Computed values

Experiment gives ZnSe (F-43m) a volume of 22.76 Å³/atom (diffraction). With PW91, we obtain for ZnSe a cell volume per atom of 23.4 A^3/atom. Experimentally, GaAs (F-43m) at ambient pressure has a volume of 22.59 Å³/atom (diffraction). With PBEsol, we obtain for GaAs (pressure: 2 GPa) a cell volume per atom of 22.1 A^3/atom.